DFT results

| formula | space group | system | functional | remark | result | experiment |
|---|---|---|---|---|---|---|
| strontium tin oxide | P2_1/m | - | DD-r2SCANH | - | calculated widest gap near the Fermi level 5.540 eV; calculated gap between filled and empty levels 5.540 eV | SrSnO3 (orthorhombic perovskite, Pnma): band gap = 4.27 eV (indirect) |
| ordered InP0.625As0.25Sb0.125 | Amm2 | substitutional selenium impurity at the arsenic site (site 2 of 2), 16.7% Se | HSE06 | - | calculated widest gap near the Fermi level 0.628 eV; calculated gap between filled and empty levels 0.000 eV | - |
| Mg2ZnSb2 | P3m1 | - | r2SCANh | doubtful | calculated widest gap near the Fermi level 0.554 eV; calculated gap between filled and empty levels 0.554 eV | - |
| In2SnS5 | P1 | substitutional selenium impurity at the sulfur site (site 2 of 5), 1 in 20 | DD-RSH-CAM | - | calculated widest gap near the Fermi level 3.157 eV; calculated gap between filled and empty levels 3.157 eV | - |
| vanadia | P-1 | - | GAM | - | calculated widest gap near the Fermi level 1.670 eV; calculated gap between filled and empty levels 1.670 eV | V2O5 (Pmmn): band gap = 2.3 eV |
| B1 indium mononitride | - | - | DD-r2SCANH | - | calculated widest gap near the Fermi level 1.118 eV; calculated gap between filled and empty levels 1.118 eV | InN (phase not stated): band gap = 0.7 eV (approximate, revised value) |
| InGaS2 | P63mc | neutral In-on-Ga antisite, 32-atom cell | r2SCAN+D3(BJ) | - | calculated widest gap near the Fermi level 1.518 eV; calculated gap between filled and empty levels 1.518 eV | - |
| scandium orthotantalate | P2_1/c | - | HSE06 | - | calculated widest gap near the Fermi level 4.132 eV; calculated gap between filled and empty levels 4.132 eV | - |
| CaCoS2O8 | C2/m | neutral vacant oxygen site (site 1 of 3), 36-atom cell | PBE0-1/3 | - | calculated widest gap near the Fermi level 6.829 eV; calculated gap between filled and empty levels 6.829 eV; net spin moment of the cell 9 μB; largest spin moment on one atom 2.735 μB | - |
| Sr2SnO4 | Cmce | Ti substituting for Sn, 1 in 4 | PBEsol | - | calculated widest gap near the Fermi level 3.433 eV; calculated gap between filled and empty levels 3.433 eV | undoped Sr2SnO4 (Cmce): optical gap = 4.6 eV (roughly, at an unstated temperature, by optical absorption) |
| GaAl3N3P | Amm2 | - | HSE06 | - | calculated widest gap near the Fermi level 0.335 eV; calculated gap between filled and empty levels 0.335 eV | - |
| barium zirconium oxide | I4/mcm | - | MS-PBEl | - | calculated widest gap near the Fermi level 3.558 eV; calculated gap between filled and empty levels 3.558 eV | BaZrO3 (cubic perovskite, Pm-3m): band gap = 4.8 eV (powder, UV-visible spectroscopy) |
| 6H-zinc(II) sulfide | - | substitutional rhodium impurity at the zinc site (site 2 of 3), 1 in 18 | HSE06 | - | calculated widest gap near the Fermi level 1.788 eV; calculated gap between filled and empty levels 1.788 eV; net spin moment of the cell 3 μB; largest spin moment on one atom 1.912 μB | undoped ZnS (6H, P63mc): band gap = 3.84 eV |
| Rb2Ba3Cu2Sb2S10 | C2/m | - | HSEsol | - | calculated widest gap near the Fermi level 2.325 eV; calculated gap between filled and empty levels 2.325 eV | - |
| SrClBr | P4/nmm | neutral Br-on-Cl antisite, 24-atom cell | vdW-DF2 | - | calculated widest gap near the Fermi level 4.156 eV; calculated gap between filled and empty levels 4.156 eV | - |
| Mg3S2Se | Immm | substitutional arsenic impurity at the sulfur site, 1 in 18 | HSE06 | doubtful: the run may have ended in a false, metastable or unconverged electronic or spin state | calculated widest gap near the Fermi level 1.793 eV; calculated gap between filled and empty levels 0.000 eV | - |